How well do first-principles methods describe Na2RuO3 (C2/c)?

Volume: calculated: DFT (r2SCAN) 11.07 Å³/atom | measured: 11.30 Å³/atom (diffraction)